First-principles data

Q: What does optB86b-vdW give for Sr3Ge2O7 [I4/mmm]?
A: The theoretical energy gap is 1.8 eV.

Task: estimate the HSE06+D3(BJ) result for C8H7AsO2 [P21].
Answer: theoretical energy gap 3.5 eV

Q: What does AK13 give for C8H12N4 [P-1] (+2.4% uniaxial strain along [001])?
A: The theoretical energy gap is 3.4 eV.

Q: What does WC give for ZnHg2Te3 [P-3m1]?
A: The theoretical energy gap is 0.0 eV.

Q: What does PBEsol+D3 give for K2NiF4-type Ca2GeO4 [I4/mmm]?
A: The theoretical energy gap is 3.1 eV.

Task: estimate the HSE06 hybrid DFT result for TaLu2LaO7 [Cmcm] (+1.5% biaxial strain in the (001) plane, other dimensions held).
Answer: theoretical energy gap 5.1 eV

Q: What does DSH give for C3IN [P21/m]?
A: The theoretical energy gap is 5.6 eV.

Q: What does PBEsol+SOC give for SrCu2Si2 [I4/mmm] (at 16 GPa)?
A: The theoretical energy gap is 0.0 eV.

Q: What does r2SCAN meta-GGA give for Ta3Nb2CrC6 [P3m1] (-3% uniaxial strain along [1-100])?
A: The theoretical energy gap is 0.0 eV.

Task: estimate the DFT (PBEsol) result for LaMnAl6 [P4/mmm] (on the lattice of SrMnAl6).
Answer: theoretical energy gap 0.0 eV

Q: What does r²SCAN+rVV10 give for AuSrSe2 [C2/m]?
A: The theoretical energy gap is 0.0 eV.

Q: What does DFT-LDA give for MnIrCoSn [F-43m]?
A: The theoretical energy gap is 0.0 eV.

Task: estimate the HSE06 hybrid DFT result for Ag4Co3Sr2 [Fmmm] (remark: not the ground state).
Answer: theoretical energy gap 0.0 eV

Task: estimate the HSEsol result for Ir2Ti [Cmmm].
Answer: theoretical energy gap 0.0 eV

Task: estimate the optPBE-vdW result for IrU [P21/c] (+4.5% uniaxial strain along [010]).
Answer: theoretical energy gap 0.0 eV
In experiments on unstrained IrU (P21/c), the band gap is 0 eV (a metal, no gap).

Task: estimate the HSE06 hybrid DFT result for AlGa2N2Sb [P3m1].
Answer: theoretical energy gap 0.0 eV